First-principles data

ZrNbMn4 in P-3m1, (10-10) surface, 8.3 Å film
functional: r²SCAN
WF: 3.81 eV

LaPdTl in P31m, neutral lanthanum-on-palladium antisite defect (9-fold site), 27-atom cell, from the pure elements
functional: PBEsol
ΔEf: 2.79 eV

BaCu in R3̄m, yttrium at the barium position, 1 in 14
functional: PBEsol
near-Fermi-level density of states (DOS, window half-width ≈ 0.4 eV): 0.785 states/eV per atom

MnSbSe₂Br in Pnma
functional: r²SCAN
remark: not the ground state
mean atomic volume: 26.0 A^3/atom
measured: volume = 25.57 Å³/atom (diffraction)

huntite-type ErAl₃B₄O₁₂, neutral boron vacancy (site 1 of 2), 40-atom cell, from the pure elements
functional: MACE-MPA-0 (machine-learned potential)
ΔEf: 10.79 eV

SmCo₂Ge₂ in I4/mmm, (101) surface plane, 7.3 Å film
functional: PBEsol
near-Fermi-level density of states (DOS, window half-width ≈ 0.2 eV): 2.443 states/eV per atom
spin polarization P close to the Fermi level: 75.66 %
maximum atom-resolved spin moment: 5.567 Bohr magnetons

Mg₃Au₄Zn in P4/mmm, (110) surface plane, 6.9 Å film
functional: rev-vdW-DF2
computed energy gap: 0.00 eV

Hf2InN in R-3m, S substituting for N, 1 in 7
functional: HSE06
remark: doubtful: it includes the strain energy of another functional's geometry
substitution energy: 1.75 eV

vacancy-ordered double perovskite Cs2HfBr6 in Fm-3m
functional: r²SCAN+rVV10+SOC
computed energy gap: 3.45 eV

SrMnF₅ in C2/c, bromine at the fluorine position (site 1 of 3), 1 in 20
functional: GAM
remark: not the ground state; doubtful: it includes the strain energy of another functional's geometry
substitution energy: 3.09 eV

HgZnTe₂ in I4̄2d, (110) surface plane, 11.1 Å film
functional: PBEsol
VBM depth below vacuum: 5.00 eV

La₂AuGe in Fm3̄m, (110) surface plane, 5.3 Å film
functional: optPBE-vdW
remark: doubtful: it includes the strain energy of another functional's geometry
surface formation energy: 0.83 J/m2

cubic BaNbO₃, hafnium at the niobium position, 1 in 8
functional: vdW-DF
near-Fermi-level density of states (DOS, window half-width ≈ 0.4 eV): 0.276 states/eV per atom

InAl2B in C2/m
functional: PBEsol
theoretical density: 4.341 g/cm³
average nearest-neighbor distance: 2.324 Å
mean nearest-neighbour (NN) distance of boron for a coordination number of 6: 2.188 Å

WMoSSe3, neutral Se vacancy (site 1 of 3) in a sheet, 36-atom cell
functional: HSE06
thickness between the outermost atoms: 3.392 Å
mean outward displacement of first-shell atoms from the defect site: -0.032 Å
maximum displacement of a host atom from its unrelaxed position: 0.116 Å

ZrNiBi in F4̄3m, copper at the nickel position, 1 in 8
functional: BEEF-vdW
near-Fermi-level density of states (DOS, window half-width ≈ 0.4 eV): 0.758 states/eV per atom

ZrNb₂N₃ in R32
functional: HSE06
near-Fermi-level density of states (DOS, window half-width ≈ 0.4 eV): 0.270 states/eV per atom

Ti₅Sn, (100)-cut slab, about 8 Å thick
functional: r²SCAN
WF: 4.01 eV

PbSiGe16C2 in Pm
functional: PET-MAD-S 1.6 (machine-learned potential)
mean atomic volume: 21.3 A^3/atom

Nb₅W₃ in P4/mmm
functional: r²SCAN
near-Fermi-level density of states (DOS, window half-width ≈ 0.4 eV): 0.895 states/eV per atom

MgV₂Ga₄ in I4/mmm, zirconium at the vanadium position, 1 in 8
functional: r²SCAN
remark: doubtful: the cells may be in different spin or electronic states, so their differences needn't come from the stated change
substitution energy: -1.55 eV

Sc₈Hf₂Zr in P1̄
functional: HSE06
near-Fermi-level density of states (DOS, window half-width ≈ 0.4 eV): 1.116 states/eV per atom

Mg₂AgAlSe₄ in I4̄2m, (100) surface plane, 14.9 Å film
functional: r²SCAN
CBM depth below vacuum: 4.61 eV

L12 Ni₃Ge, indium at the germanium position, 1 in 8
functional: LDA
remark: doubtful: it includes the strain energy of another functional's geometry
substitution energy: 1.04 eV